Computed values

With QSGW, we obtain for LiNOTi (Pmmn, No. 59) a theoretical smallest direct gap of 2.758 eV.
In the lab, SiO2 (P42/mnm) shows a highest zone-centre phonon of 966.2 cm⁻¹ (Raman). With DFT (r2SCAN), we obtain for SiO2 (Ama2) (remark: without LO-TO splitting) a highest zone-center phonon frequency of 1211 cm⁻¹.
Experiment gives TiO2 (P42/mnm) a volume of 10.39 Å³/atom (diffraction). Calculations on titanium dioxide (P3_221, No. 154) with LDA+U yield a volume of 16 Å³ per atom.
With r²SCAN+SOC, we obtain for Al2CuIr (Cmme, No. 67) a density of states within about 0.4 eV of the Fermi level of 0.082 states/eV per atom.